hexagonal Na₃Sb, fixed Na₃Bi cell by PBE => bulk modulus 15 GPa
Pt3Fe (Pm-3m), on the lattice of Ni3Fe by PBE => bulk modulus 806 GPa
Co3 Fe2 Ni3 (No. 115) by PET-OMat-S (machine-learned potential) => bulk modulus 175 GPa
Si5C4Ge (Imm2) by PET-OMat-S (machine-learned potential) => bulk modulus 163 GPa
As2 In6 P1 Sb3 (No. 156) by PET-OMat-S (machine-learned potential) => bulk modulus 42 GPa
Ge3 Ni3 Pd1 Si1 (No. 6) by MACE-MPA-0 (machine-learned potential) => bulk modulus 129 GPa
ordered Sc₀.₈Al₀.₂N (No. 166) by MACE-MPA-0 (machine-learned potential) => bulk modulus 209 GPa
ordered Cd₀.₂Mg₀.₈S (No. 160) by SevenNet-0 (machine-learned potential) => bulk modulus 53 GPa
ordered CdGe₀.₅Si₀.₅N₂ (No. 4) by PET-OMAD-S (machine-learned potential) => bulk modulus 166 GPa
Se8 Sn3 Ti1 (No. 164) by MACE-MPA-0+D3(BJ) (machine-learned potential) => bulk modulus 24 GPa
rock-salt YBi by PW91 => bulk modulus 55 GPa
NbF5 (I4/m), on the lattice of BiF5 by PBE+D3(BJ) => bulk modulus 11 GPa
Ag1 S3 Ta1 (No. 161) by PET-OMAD-S+D3(BJ) (machine-learned potential) => bulk modulus 98 GPa
CdZnSe2 (P3m1) by r2SCAN => bulk modulus 56 GPa
Sc2InBN4 (P2/m) by PBEsol => bulk modulus 110 GPa
zinc-blende CdSe (No. 216) by PBEsol => bulk modulus 52 GPa [expt.: CdSe (P63mc): bulk modulus 53.2 GPa (ultrasonics)]
In5P3As2 (R3m) by SevenNet-l3i5 (machine-learned potential) => bulk modulus 53 GPa
Ga3AlAs3Sb (Pm) by GFN1-xTB (tight binding) => bulk modulus 58 GPa
tetragonal ZrO₂ by rigid-ion Morse (force field) (remark: doubtful) => bulk modulus 303 GPa [expt.: ZrO2 (phase not stated): bulk modulus 212 GPa]
O8 Ta3 Ti1 (No. 10) by PET-OMat-S (machine-learned potential) => bulk modulus 221 GPa
ordered Pd₂Ge₀.₅Si₀.₅ (No. 12) by PET-OMat-S (machine-learned potential) (remark: doubtful) => bulk modulus 141 GPa
Ge1 Hf1 O4 (No. 65) by PBEsol => bulk modulus 228 GPa [expt.: Ge1 Hf1 O4 (I41/a): bulk modulus 242 GPa (high-pressure angle-dispersive powder X-ray diffraction)]
B1 InN by SCAN => bulk modulus 197 GPa [expt.: bulk modulus 163 GPa (rock-salt, high-pressure phase, zero-pressure value, energy-dispersive XRD)]
O6 Pb1 Ru1 Sr2 (No. 123) by MACE-MPA-0 (machine-learned potential) => bulk modulus 121 GPa